Calculated properties

When the gas-phase ion-pair formation e⁻ + TaCl4(OtBu) → TaCl4⁻ + OtBu⁺ (rearranged) + e⁻ is calculated with ωB97M-V//ωB97X-D3(BJ) (remark: not checked against measurements; a ground state's spin is unsure), the thermodynamic threshold energy at 0 K is 8.11 eV. We ran transition-state theory on rev-vdW-DF2//r2SCAN+rVV10 on the reaction MoO2Cl2 → MoOCl2* + O* at a full inhibitor layer of acetylacetone (enol) (bound by Hacac → C5H7O2* + ½ H2; 2.5 per nm²) on bare Ru(0001) (1.57 nm² cell, gas at 10 Pa) (remark: not checked against measurements; the inhibitors move aside, over an unknown barrier; with estimated vibrations) and found that its decadic logarithm of the rate coefficient in s⁻¹ for reaction out of the adsorbed state at 400 °C is 9.3. When Sb at the Ti position (Sb_Ti) in tetragonal PbTiO₃ is calculated with DD-RSH-CAM, the shortest Sb–O separation, defect charge +1 is 1.89 Å, the Sb displacement from the ideal lattice site, charge state +1 is 0.22 Å, the shortest Sb–O separation, defect charge -1 is 1.96 Å and the Sb displacement from the ideal lattice site, charge state -1 is 0.12 Å. We ran r2SCAN (VASP) on Zn substituting for Ga at the (111) coherent twin boundary in GaP (F-43m, #216) (a rotation twin, charge -1) (remark: not checked against measurements; uncertain by about 0.005 eV from the potential step across the fault) and found that its dopant segregation energy at the site closest to the fault plane, taken from the side of the polar fault with the lower dopant energy, negative values meaning segregation is favored is 0.003 eV and its minimum segregation energy over sites near the planar fault, for the side of the polar fault on which the defect has the lower energy, negative if bound to the fault is 0.001 eV. We ran r2SCAN+rVV10//rev-vdW-DF2 on the reaction 21 AlH3(N(CH3)3)(g) + 2 RhF6(g) → Rh2Al9(s) + 12 AlF(g) + 21 N(CH3)3(g) + 63/2 H2(g) (remark: this method missed its lab check, putting depositions too far uphill) and found that its ΔE_elec of reaction is -14.05 eV, its thermodynamic driving force as ΔG of reaction at 200 °C, each gas at 1 bar is -41.25 eV, its thermodynamic driving force as ΔG of reaction at 300 °C, each gas at 1 bar is -46.52 eV and its thermodynamic driving force as ΔG of reaction at 400 °C, each gas at 1 bar is -51.82 eV. When wurtzite GaN with Y on 33.3% of the cation sites (stress-free, one quasi-random Ga32Y16N48 cell, lowest unconstrained path found for polarization reversal in 48 formula units) is calculated with r2SCAN+rVV10 (remark: not checked against measurements), the ΔE_sw (switching barrier) is 52.6 meV per formula unit. When the gas-phase dissociative ionization e⁻ + HNMe2 → CH2NHMe⁺ + H + 2 e⁻ (parent molecule: dimethylamine) is calculated with ωB97M-V//ωB97X-D3(BJ), the thermodynamic threshold energy at 0 K is 9.68 eV. When an O atom (bonded to 3 In and 1 Zn; 3.27 Å from the defect) at an O vacancy holding one H (charge -1; as H on metal; the missing O was bonded to 1 In, 1 Ga and 2 Zn; nearest metals In at 1.4 Å, In at 2.1 Å, In at 2.1 Å, Zn at 3.0 Å and Ga at 3.4 Å) in In-Ga-Zn oxide (amorphous, 4:2:3 metal atomic ratio) is calculated with r2SCAN meta-GGA (remark: not checked against measurements; a learned potential made the glass; metals trap two of the electrons, and in HSE06 such forms are almost never as stable as charge +1; without the cell's charged background, about 0.2 eV higher per unit of positive charge; with the core hole its sign may differ), the O 1s binding energy shift in the initial-state approximation, relative to the O mean in the pristine film is 0.06 eV and the O 1s binding energy shift without final-state effects, relative to the same atom in the absence of the defect is -0.26 eV. When polar orthorhombic (Pca21) Hf0.5Zr0.5O2 (stress-free, one quasi-random Hf16Zr16O64 cell) is calculated with DFT-LDA (remark: not checked against measurements), the Hill average of the bulk modulus, K_H is 232 GPa and the G_H is 116 GPa. When the etch step *IrF3 + *F → IrF4(g) (the Ir is an adatom, and takes F from the terrace) on Ir(111) + 3.9 F nm⁻² (terrace) (1.02 nm² cell) is calculated with rev-vdW-DF2//r2SCAN+rVV10 (remark: not checked against measurements; a higher saddle may lie on the way; a structure isn't fully relaxed), the reaction barrier is 0.80 eV and the reverse barrier from the adsorbed products is 0.26 eV. We ran optB88-vdW//rev-vdW-DF2 on MoOBr₄ adsorbed on the (110) facet of tetragonal-phase MoSi₂ terminated by molybdenum and silicon (remark: the same calculation in rev-vdW-DF2 missed its lab check on binding energies) and found that its harmonic ΔG_ads at 200 °C, 10 Pa is -4.10 eV, its harmonic ΔG_ads at 300 °C, 10 Pa is -3.82 eV and its harmonic ΔG_ads at 400 °C, 10 Pa is -3.54 eV. When the reaction NiCp2(g) + 2 SiH3N(CH3)2(g) → NiSi2(s) + 2 CpH(g) + 2 HN(CH3)2(g) + H2(g) is calculated with rev-vdW-DF2 (remark: this method missed its lab check, putting depositions too far uphill), the ΔE_elec of reaction is -1.81 eV, the thermodynamic driving force as ΔG of reaction at 200 °C, each gas at 1 bar is -2.74 eV, the thermodynamic driving force as ΔG of reaction at 300 °C, each gas at 1 bar is -2.97 eV and the thermodynamic driving force as ΔG of reaction at 400 °C, each gas at 1 bar is -3.20 eV. We ran r2SCAN with semicore states on the 48 Zn atoms in In-Ga-Zn oxide (amorphous, 1:1:4 metal atomic ratio) (defect-free, quenched sample 2) (remark: such values missed their lab check; a learned potential made the glass) and found that its average absolute nuclear quadrupole coupling constant C_Q of ⁶⁷Zn across all sites is 21.4 MHz, its mean absolute ⁶⁷Zn C_Q of the 42 ZnO4 sites is 22.0 MHz and its mean absolute ⁶⁷Zn C_Q of the 6 ZnO5 sites is 16.8 MHz. We ran optB88-vdW//rev-vdW-DF2 on the reaction Sc(acac)2* → Sc(acac)* + acac* on Al/Sc-terminated Al3Sc(111) (acac: acetylacetonate) (remark: the same calculation in rev-vdW-DF2 missed its lab check; an earlier saddle may be higher) and found that its E_TS − E_IS, with the adsorbed reactant as initial state is 0.76 eV. When vacant O site in amorphous In–Ga–Zn oxide (In:Ga:Zn = 1:2:1) (171-atom sample no. 6) is calculated with HSE06 (relaxed in HSE06) (remark: a learned potential made the glass; not checked against measurements; the RPA puts such levels lower in energy), the energy separation E_C − E_T for the +2/0 transition between the lowest-energy sites of the two charge states is 0.11 eV. We ran ωB97M-V//PBE0-D3(BJ) on the gas-phase reaction GaCp + H2O → Ga(OH) + CpH (remark: not checked against measurements) and found that its ΔH_rxn at 298 K is 46.2 kJ mol⁻¹, its ΔG_rxn at 298 K and 1 bar is 38 kJ mol⁻¹, its ΔG_rxn at 500 K and 1 bar is 32 kJ mol⁻¹ and its ΔG_rxn at 700 K and 1 bar is 27 kJ mol⁻¹. We ran scalar-relativistic MP2 on a free pair of neutral iron and platinum atoms (lowest electronic state found, relative to the separate atoms) (remark: not checked against measurements; lacks spin-orbit coupling, which matters here; less sure, as one determinant describes the pair poorly) and found that its interatomic potential energy U(r) at r = 1.6 Å is 5.794 eV, its interatomic potential energy U(r) at r = 1.8 Å is -0.042 eV and its interatomic potential energy U(r) at r = 2 Å is -2.018 eV. We ran r2SCAN meta-GGA on sigma-9 (221)[1-10] symmetric tilt grain boundary in bcc Mo containing Ru (one solute atom per 0.89 nm²) (remark: only its sign was checked against measurements) and found that its Rice-Wang change in work of separation per solute atom, solute at its most stable site on either fracture surface (negative if embrittling) is 0.57 eV and its Δ(2γ_int), solute at its most stable site on either fracture surface is 0.10 J m-2. We ran RPBE on rescaled r2SCAN geometries on a freestanding 0.76 nm (110) film of Cu (Fm-3m, #225) (6 atomic layers) and found that its g(E_F), electronic density of states per atom at the Fermi level is 0.363 states/(eV atom). When an unsupported (110) nanosheet comprising 8 cationic layers of m-Hf₀.₅Zr₀.₅O₂ (P21/c) (Hf and Zr in alternate planes, at +1.5% biaxial strain, bare) is calculated with r2SCAN+rVV10 (remark: not checked against measurements), the interlayer spacing between cation layers 7 and 8 (numbered from the surface with the higher vacuum level) is 1.223 Å. When the gas-phase reaction Cr(OAc)3 → Cr(OAc)2 + OAc is calculated with ωB97M(2)//PBE0-D3(BJ) (remark: not checked against measurements), the BDE at 298 K is 361.5 kJ mol⁻¹. Experiment gives TiRuSi (Ima2) a = 7.035, b = 11.192, c = 6.473 Å (diffraction, on the paper's own axes). When TiRuSi (Ima2) (axes c < a < b) is calculated with r2SCAN meta-GGA, the unit-cell parameter a is 7.053 Å, the length of lattice vector b is 11.143 Å and the unit-cell edge length c is 6.458 Å. We ran HSE06 on r2SCAN geometries on an O atom (neighbours Ga at 1.85 Å (which has 4 O), Ga at 1.86 Å (3 O), Zn at 1.89 Å (4 O); 3.05 Å from the defect) at an O vacancy holding one H (charge 0; as H on metal; the missing O was bonded to 2 Ga and 2 Zn; nearest metals Zn at 1.8 Å, Zn at 2.2 Å, Ga at 2.7 Å, Ga at 3.1 Å and Ga at 3.4 Å) in In-Ga-Zn oxide (amorphous, 1:3:6 metal atomic ratio) (remark: not checked against measurements; a learned potential made the glass; this form is never the stable one in HSE06) and found that its isotropic ¹⁷O hyperfine constant a_iso is -87.0 MHz, its smallest-magnitude principal value of the ¹⁷O hyperfine tensor is -75.0 MHz, its principal value of A(¹⁷O) with the second-largest magnitude is -75.0 MHz and its largest-magnitude principal component of the oxygen-17 hyperfine interaction is -111 MHz. When the reaction Hf(N(CH3)2)4* → Hf(CH3NCH2)(N(CH3)2)3* + H* on Hf/N-terminated HfN(100) is calculated with optB88-vdW//rev-vdW-DF2 (remark: the same calculation in rev-vdW-DF2 missed its lab check; the program warned about an electronic state; the barrier may be too low, as DFT didn't follow the whole path), the E_TS − E_IS, with the adsorbed reactant as initial state is 0.42 eV and the transition-state level on the energy profile, with the gas-phase reactant as zero is -3.05 eV. When a Si atom (in C2H8NSi; bonded to 2 H and N, and to O of the surface) of the adsorbed product of the step O-SiH2(NEt2)* → O-SiH2(NHEt)* + CH2=CH2 (earlier: SiH2(NEt2)2 binds at O-H and loses NEt2 as HNEt2) on α-cristobalite SiO2(101) with 4.9 single silanols per nm² (coverage 0.61 per nm²) is calculated with r2SCAN ΔSCF on r2SCAN+rVV10 geometries (remark: not checked against measurements; the product may have lower forms), the core-level Si 2p3/2 binding-energy shift (relative to Si bonded to 2 H and 2 N in gaseous SiH2(NEt2)2) is 1.37 eV, the initial-state part of the Si 2p3/2 shift (relative to Si bonded to 2 H and 2 N in gaseous SiH2(NEt2)2) is 1.58 eV and the final-state (screening) part of the Si 2p3/2 shift (relative to Si bonded to 2 H and 2 N in gaseous SiH2(NEt2)2) is -0.21 eV. When a cluster of 5 Al atoms on adsorbate-free tetragonal W₂N(001) isostructural with β-Mo₂N (lowest heaped or upright form) is calculated with DFT (PBEsol) (remark: the surface is metastable, as it has a lower form), the shortest Al-Al distance in the cluster is 2.55 Å, the shortest adsorbate–N(surface) distance is 1.98 Å, the net Bader charge of the cluster is 2.74 e, the net spin magnetization of the cluster by Hirshfeld partitioning is 0.0 μ_B and the cluster–substrate binding energy excluding the relaxation of the detached cluster (positive = bound) is 13.11 eV. We ran HSE06 ΔSCF on r2SCAN+rVV10 geometries on a C atom (bonded to 3 H and N; one of 10 alike) of intact adsorbed Ta(NMe2)5 on Si(100)-(2×1), with one OH and one H on each dimer, and every OH on the same side of the row (coverage 0.85 per nm²) (remark: not checked against measurements) and found that its core-level C 1s binding-energy shift (relative to C bonded to 3 H and N in gaseous Ta(NMe2)5) is -0.89 eV. When the gas-phase dissociation Al(allyl)3 → Al(allyl)2 + allyl is calculated with ωB97M-V//ωB97X-D3(BJ) (remark: not checked against measurements), the bond strength (BDE, 0 K) is 2.84 eV. When solid Ti(C12H26N2O2)(OiPr)2 (C12H26N2O2 has SMILES CN(CCN(C)CC(C)(C)[O-])CC(C)(C)[O-]) (molecular crystal, space group P-1, 2 formula units per primitive cell) is calculated with r2SCAN-D4//rev-vdW-DF2 (remark: the same calculation in rev-vdW-DF2 missed its lab check on differences between like compounds), the sublimation energy excluding zero-point and thermal contributions is 108.9 kJ mol⁻¹, the heat of sublimation at 298 K (approximated as static energy − 2RT) is 103.9 kJ mol⁻¹ and the van der Waals (D4) contribution to the static-lattice sublimation energy is 75.1 kJ mol⁻¹. We ran r2SCAN ΔSCF on r2SCAN+rVV10 geometries on a C atom (bonded to 3 H and C; one of 3 alike) of intact adsorbed AlEt3 on β-Si₃N₄(0001) (6.0 NH₂/nm², 6.0 NH/nm²) (coverage 0.67 per nm²) (remark: not checked against measurements) and found that its C 1s BE shift from gas-phase Et3Al (reference atom: C bonded to 3 H and C) is -2.07 eV, its initial-state part of the C 1s shift (relative to C bonded to 3 H and C in gaseous AlEt3) is -1.11 eV and its final-state (screening) part of the C 1s shift (relative to C bonded to 3 H and C in gaseous AlEt3) is -0.96 eV. We ran B2GP-PLYP-D3(BJ)//ωB97X-D3(BJ) on gaseous WCl2Br3 (name: tribromodichlorotungsten) (remark: not checked against measurements) and found that its ionization energy without geometry relaxation is 8.16 eV, its adiabatic ionization potential is 8.09 eV, its EA_vert is 3.02 eV, its adiabatic electron affinity is 3.32 eV and its vertical photodetachment energy of the anion is 3.42 eV. We ran LAK on r2SCAN geometries on an O vacancy (charge +1; the missing O was bonded to 3 Ga; nearest metals Ga at 1.5 Å, Ga at 1.9 Å, Ga at 2.1 Å, Ga at 3.2 Å and Ga at 3.5 Å) in a-InGaO (In:Ga = 1:5) (remark: not checked against measurements; a learned potential made the glass; this form is never the stable one in HSE06) and found that its standard deviation of the full EPR spectrum due to In, Ga and H hyperfine splittings is 92.0 mT, its rms EPR linewidth ΔB_rms (whole pattern, In, Ga and H hyperfine structure, top-contributing nucleus left out) is 13.8 mT and its fractional spin participation ratio in a supercell of approximately 180 atoms is 0.034.